Simulation summary

With hybrid DFT (HSE06), we obtain for bismuth substituting for germanium in monoclinic In2Ge2O7 (1/6 substitution) a calculated largest Eg near the Fermi energy of 1.380 eV, a calculated energy separation between the highest filled and lowest empty states of 1.157 eV, a total spin moment ms of the cell of 1 Bohr magnetons and a largest on-site spin moment of 0.257 Bohr magnetons. Experiment gives undoped In2Ge2O7 (C2/m) a band gap of 4.43 eV.
With DD-RSH-CAM, we obtain for calcium substituting for barium (site 1 of 2) in WBa2O5 (No. 62) (1/8 substitution) a calculated largest Eg near the Fermi energy of 5.234 eV and a calculated energy separation between the highest filled and lowest empty states of 5.234 eV. Experimentally, undoped WBa2O5 (Pnma) has a band gap of 3.9 eV (powder, UV-vis diffuse reflectance).
With HSE12s, we obtain for a neutral vacant oxygen site (next to 1 Ca, 3 O and 3 Rh) in AgRh3Ca2O8 (No. 160) (56-atom simulation cell) a calculated largest Eg near the Fermi energy of 1.640 eV.
Calculations on calcium substituting for lithium (site 1 of 2) in hexagonal LiO (1/36 substitution) with optB88-vdW yield a calculated largest Eg near the Fermi energy of 1.660 eV and a calculated energy separation between the highest filled and lowest empty states of 0.000 eV. When undoped LiO (P63/mmc) is measured, the optical gap is 3.0 eV (powder, 295 K, UV/Vis diffuse reflectance).
With HISS, we obtain for niobium substituting for indium (site 1 of 2) in monoclinic VInO4 (No. 12) (12.5% Nb substitution) a calculated largest Eg near the Fermi energy of 3.667 eV, a calculated energy separation between the highest filled and lowest empty states of 3.667 eV, a total spin moment ms of the cell of 2 Bohr magnetons and a largest on-site spin moment of 0.746 Bohr magnetons.
Calculations on a neutral vacant zinc site (site 3 of 4) in Zn4Mg3S7 (No. 8) (42-atom simulation cell) with DSH yield a calculated largest Eg near the Fermi energy of 3.038 eV, a total spin moment ms of the cell of 2 Bohr magnetons and a largest on-site spin moment of 0.399 Bohr magnetons.
Calculations on Br substituting for F in SrCaNF (R3m) (1 in 13) with hybrid DFT (HSE06) yield a calculated largest Eg near the Fermi energy of 2.825 eV and a calculated energy separation between the highest filled and lowest empty states of 2.825 eV.
Calculations on carbon substituting for phosphorus (next to 1 Ga and 3 In) in Ga2InP3 (No. 31) (1/12 substitution) with hybrid DFT (HSE06) yield a calculated largest Eg near the Fermi energy of 1.767 eV and a calculated energy separation between the highest filled and lowest empty states of 0.000 eV.
With TPSS, we obtain for tin substituting for antimony in Ca3SbBr3 (No. 221) (1/4 substitution) (remark: doubtful: the moment doesn't fit the electron count, so bands are partly filled on this k-mesh) a calculated largest Eg near the Fermi energy of 1.286 eV and a calculated energy separation between the highest filled and lowest empty states of 0.000 eV.
Calculations on carbon substituting for nitrogen in WNa5NO4 (No. 36) (1/4 substitution) with hybrid DFT (HSE06) yield a calculated largest Eg near the Fermi energy of 1.963 eV, a calculated energy separation between the highest filled and lowest empty states of 1.257 eV, a total spin moment ms of the cell of 1 Bohr magnetons and a largest on-site spin moment of 0.401 Bohr magnetons.
Calculations on a neutral vacant aluminum site (site 6 of 7) in Al7GaP3As5 (No. 6) (32-atom simulation cell) with DFT (LDA) yield a calculated largest Eg near the Fermi energy of 0.998 eV and a calculated energy separation between the highest filled and lowest empty states of 0.000 eV.
With GW (G0W0 from r2SCAN), we obtain for theta-Al2O3 (No. 12) a calculated largest Eg near the Fermi energy of 7.673 eV and a calculated energy separation between the highest filled and lowest empty states of 7.673 eV. In experiments on it, the band gap is 7.4 eV (θ).
Calculations on lead substituting for antimony in ScNa2SbTe4 (No. 10) (1/4 substitution) with DFT (LDA) yield a calculated largest Eg near the Fermi energy of 1.030 eV and a calculated energy separation between the highest filled and lowest empty states of 0.000 eV.
Calculations on akimotoite (MgSiO3) (R-3) with HISS yield a calculated largest Eg near the Fermi energy of 9.444 eV and a calculated energy separation between the highest filled and lowest empty states of 9.444 eV. As measured, MgSiO3 (enstatite, Pbca) has a band gap of 8.8 eV (300 K, normal-incidence specular reflectance).
Calculations on thallium substituting for cadmium in rhombohedral CdUO4 (1/4 substitution) with RS-DDH yield a calculated largest Eg near the Fermi energy of 1.535 eV, a calculated energy separation between the highest filled and lowest empty states of 0.911 eV, a total spin moment ms of the cell of 1 Bohr magnetons and a largest on-site spin moment of 0.231 Bohr magnetons.
With M05, we obtain for bismuth substituting for antimony (site 5 of 7) in Al3In4Sb7 (No. 8) (1/21 substitution) a calculated largest Eg near the Fermi energy of 1.728 eV and a calculated energy separation between the highest filled and lowest empty states of 1.728 eV.
Calculations on chlorine substituting for oxygen (site 1 of 2) in VCa2O3 (No. 71) (1/24 substitution) with hybrid DFT (HSE06) yield a calculated largest Eg near the Fermi energy of 1.813 eV, a calculated energy separation between the highest filled and lowest empty states of 1.813 eV, a total spin moment ms of the cell of 1 Bohr magnetons and a largest on-site spin moment of 2.837 Bohr magnetons.
With MVS, we obtain for chlorine substituting for oxygen (2-fold site) in V3SrO7 (No. 59) (7.14% Cl substitution) (remark: doubtful) a calculated largest Eg near the Fermi energy of 2.074 eV.
Calculations on a neutral Se-on-S antisite (site 2 of 4) in Cd5S4Se (Cm) (30-atom cell) with HSE06@PBE yield a calculated largest Eg near the Fermi energy of 1.571 eV and a calculated energy separation between the highest filled and lowest empty states of 1.571 eV.
With HSEsol, we obtain for arsenic substituting for selenium (site 2 of 3) in SrBaGeSe4 (No. 11) (1/16 substitution) a calculated largest Eg near the Fermi energy of 1.337 eV, a calculated energy separation between the highest filled and lowest empty states of 0.694 eV, a total spin moment ms of the cell of 1 Bohr magnetons and a largest on-site spin moment of 0.380 Bohr magnetons.
Calculations on Ga substituting for Al (next to 3 As and 1 P) in Al6PAs5 (C222) (1 in 12) with hybrid DFT (HSE06) yield a calculated largest Eg near the Fermi energy of 2.029 eV and a calculated energy separation between the highest filled and lowest empty states of 2.029 eV.
With HISS, we obtain for a neutral Cd-on-Cl antisite in CsScCdCl6 (P312) (27-atom cell) a calculated largest Eg near the Fermi energy of 2.015 eV, a calculated energy separation between the highest filled and lowest empty states of 1.364 eV, a total spin moment ms of the cell of 1 Bohr magnetons and a largest on-site spin moment of 0.192 Bohr magnetons.
With PBE0+SOC, we obtain for Ga3InP4 (No. 115) a calculated largest Eg near the Fermi energy of 2.795 eV and a calculated energy separation between the highest filled and lowest empty states of 2.795 eV.
Calculations on nitrogen substituting for oxygen (site 1 of 7) in Ti2Al2GeO9 (No. 12) (1/18 substitution) with hybrid DFT (HSE06) yield a calculated largest Eg near the Fermi energy of 2.874 eV, a calculated energy separation between the highest filled and lowest empty states of 2.874 eV, a total spin moment ms of the cell of 1 Bohr magnetons and a largest on-site spin moment of 0.638 Bohr magnetons.